When orthorhombic LaO4Ta is calculated with MACE-MPA-0+D3(BJ) (machine-learned potential), the volume is 13.8 Å^3/atom. As measured, it has a volume of 13.61 Å³/atom (diffraction).
We ran PET-OMat-S (machine-learned potential) on NbPd2 (C2/m, no. 12) and found that its volume is 16.0 Å^3/atom.
We ran PET-OMat-S (machine-learned potential) on Al3AsInP3 (Amm2, no. 38) and found that its volume is 22.8 Å^3/atom.
We ran MACE-MPA-0 (machine-learned potential) on BaMnO6SrTe (F-43m, no. 216) (remark: not the ground state) and found that its volume is 14.1 Å^3/atom.
When body-centered cubic Nb (-0.75% [001] uniaxial strain) is calculated with BLYP, the volume is 18.7 Å^3/atom. Experimentally, unstrained Nb (Im-3m) has a volume of 18.07 Å³/atom (diffraction).
We ran optB88-vdW on TiVB4 (P6/mmm) (1 + 1 superlattice) and found that its volume is 8.2 Å^3/atom.
When ClH4N phase III is calculated with rVV10, the volume is 9.2 Å^3/atom.
When SrCaPt3Zn (R3m) (at 15 GPa) is calculated with WC, the volume is 17.0 Å^3/atom.
We ran GGA-PBEsol on CoNiPt2 (P2/m, no. 10) (biaxially strained by +1.2% in the (001) plane) and found that its volume is 13.3 Å^3/atom.
When ordered AuMg0.5Zn0.5 (P4/mmm, no. 123) is calculated with MACE-MPA-0 (machine-learned potential), the volume is 17.0 Å^3/atom.
We ran AM05 on Sc2HfTaO (P4/mmm) and found that its volume is 16.7 Å^3/atom.
We ran r²SCAN on AgLiTi4 (P4/mmm, no. 123) and found that its volume is 18.0 Å^3/atom.
We ran r²SCAN on B2Ta3 (P4/mbm, no. 127) and found that its volume is 12.6 Å^3/atom.
When CSe2TaV (P3m1, no. 156) (biaxially strained by +0.75% in the (11-20) plane) is calculated with vdW-DF-C09, the volume is 16.1 Å^3/atom.
When Cd2Pd2Sc (C2/m, no. 12) is calculated with HSE, the volume is 18.1 Å^3/atom.
We ran DFT-LDA on Pb2S2SeSn2Te (Pm, no. 6) (+1.2% [100] uniaxial strain) and found that its volume is 26.8 Å^3/atom.
When MgPb5SSe5 (P2/m, no. 10) (biaxially strained by +3% in the (001) plane) is calculated with HSE, the volume is 28.3 Å^3/atom.
We ran optB88-vdW on In2Se4Sn (C2/m, no. 12) and found that its volume is 28.7 Å^3/atom.
When AgPtSc2 (P4/mmm, no. 123) is calculated with PET-OMat-S (machine-learned potential), the volume is 19.3 Å^3/atom.
We ran revTPSS on ordered Ti0.5Zr0.5Zn (Fm-3m, no. 225) and found that its volume is 16.1 Å^3/atom.
We ran GGA-PBEsol on GaLaPd2 (R-3m, no. 166) and found that its volume is 20.1 Å^3/atom.
We ran GGA-PBEsol on AuLiRb2Se2 (C2/m, no. 12) and found that its volume is 33.9 Å^3/atom.
We ran r²SCAN on Cu5Rh (Cmmm, no. 65) and found that its volume is 11.9 Å^3/atom.
We ran DFT-LDA on ordered Sn0.5Ge0.5S2 (I-4, no. 82) (remark: doubtful: it relaxed to a cell whose proportions differ from the given one's by over 8%) and found that its volume is 23.5 Å^3/atom.
We ran PET-OMAD-S (machine-learned potential) on B4NbV (Pmmm, no. 47) (1/1 SL) and found that its volume is 8.4 Å^3/atom.
When ordered VS1.5Te0.5 (P3m1, no. 156) is calculated with rVV10, the volume is 20.2 Å^3/atom.
We ran HSE on Fe2Mn (Cmcm, no. 63) and found that its volume is 9.7 Å^3/atom.
We ran PET-OMAD-S (machine-learned potential) on Cu3Au-type Cu3Pt and found that its volume is 12.3 Å^3/atom.
We ran GGA-PBEsol on As4Hf3ScTi4 (I4mm, no. 107) and found that its volume is 16.9 Å^3/atom.
We ran r²SCAN on BGaNP (P3m1, no. 156) (at p = 4 GPa) and found that its volume is 11.5 Å^3/atom.
We ran EAM (force field) on Zr6WPt (I4/mmm) (at 4.5 GPa) (remark: doubtful: it relaxed to a cell whose proportions differ from the given one's by over 8%) and found that its volume is 20.4 Å^3/atom.
We ran HSE on CdCuOS (P4/nmm, no. 129) (remark: doubtful: it relaxed to a cell whose proportions differ from the given one's by over 8%) and found that its volume is 17.9 Å^3/atom.